Calculations on Lu8O8H7F in R3m (under 20 GPa) with HLE16 yield a computed Eg of 4.40 eV.

With r²SCAN+rVV10, we obtain for WPbS2Se2 in P3m1 (at the lattice parameters of WSnS2Se2) a computed Eg of 0.00 eV.

With HSE12s, we obtain for MgCu2SiS2Se2 in C2 a computed Eg of 2.76 eV.

Calculations on V4N in Pm-3m with WC yield a computed Eg of 0.00 eV.

With LDA, we obtain for HfTaF6 in Fm-3m (remark: doubtful: a missing or small moment may come from starting with too little spin, or none) a computed Eg of 0.00 eV.

Calculations on Y2BiO2 in I4/mmm (uniaxial strain ε = +2.4% along [100]) with PBEsol yield a computed Eg of 0.00 eV. Experiment gives unstrained Y2BiO2 (I4/mmm) a band gap of 0 eV (a metal, no gap).

With HSE06, we obtain for TiNiPtAl in F-43m a computed Eg of 0.00 eV.

Calculations on VCo3Ge3Si in R3 with PBEsol yield a computed Eg of 0.00 eV.

With optB88-vdW, we obtain for W3Se4 in P63/m a computed Eg of 0.00 eV.

Calculations on HfTiS2Se2 in P-3m1 (+0.5% equibiaxial strain in (0001)) with rev-vdW-DF2 yield a computed Eg of 0.00 eV.

Calculations on PbZnSSe in R3m (under 2 GPa) with HSE06 yield a computed Eg of 0.86 eV.

With HSE06, we obtain for V7Co in Pm-3 a computed Eg of 0.00 eV.

With DD-RSH-CAM, we obtain for BaSrIn4O8 in Pm a computed Eg of 4.74 eV.

Calculations on La4PdCuZn2 in P-6m2 with HSE06+D3(BJ) (remark: doubtful: it relaxed to a cell whose proportions differ from the given one's by over 8%) yield a computed Eg of 0.00 eV.

With MS-B86bl, we obtain for Co2AlSi2 in P-3m1 ([1-100]–[11-20] shear strain: +3.38%) a computed Eg of 0.00 eV.

Calculations on Sn3Te4 in R-3m (-0.75% equibiaxial strain in (0001)) with LAK yield a computed Eg of 0.00 eV.

Calculations on Hf7NbC2N2 in Pmm2 with HSE06 yield a computed Eg of 0.00 eV.

Calculations on Mg2ZnSb2 in Ibam with HSE12s yield a computed Eg of 0.00 eV.

With HSE06, we obtain for TlHBr2 in I4/mcm ([110]–[001] shear strain: +3%) a computed Eg of 3.46 eV.

Calculations on BaPtAl2 in Cmcm with HSE06 yield a computed Eg of 0.00 eV.

With PBEsol, we obtain for Ta3VC4 in Pm-3m (+1.6% uniaxial strain along [001], other dimensions held) a computed Eg of 0.00 eV.

Calculations on Au2GaPb2 in Cmc21 (uniaxial strain ε = -2.25% along [100]) with HSE06 yield a computed Eg of 0.00 eV.

With M06-SX, we obtain for Mg2PbSnSe4 in P2/m (at the lattice parameters of Mg2PbSnS4) a computed Eg of 0.53 eV.

With LDA, we obtain for Sr2Ti3O8 in C2/m a computed Eg of 2.77 eV.

Calculations on Zr3AlTe in Cmcm with HSE06 yield a computed Eg of 0.00 eV.

With HSE06, we obtain for Be2HgSSe2 in Cmc21 a computed Eg of 2.94 eV.

Calculations on Ti2Fe2Rh2GaAl in P-4m2 with r2SCAN yield a computed Eg of 0.21 eV.

With LDA, we obtain for Cr3C2 (chrome carbide) in Cmcm (ε = +2.4% along [010], all other strain components zero) a computed Eg of 0.00 eV. When unstrained Cr3C2 (Pnma) is measured, the band gap is 0 eV (metallic, no gap).

Calculations on Ag2Mo2O7 (silver dimolybdate) in P-1 (+2% equibiaxial strain in (100)) with HSE06 yield a computed Eg of 3.49 eV. When unstrained Ag2Mo2O7 (P-1) is measured, the band gap is 2.63 eV (diffuse reflectance).

With rVV10, we obtain for Ti2VPtN in P4/mmm (-1.5% equibiaxial strain in (110)) a computed Eg of 0.00 eV.

With optPBE-vdW, we obtain for VNbTaO6 in P42nm (spins alternating (001) planes) a computed Eg of 0.00 eV.

With HSE06, we obtain for Al7P2As3N2 in R3m a computed Eg of 0.32 eV.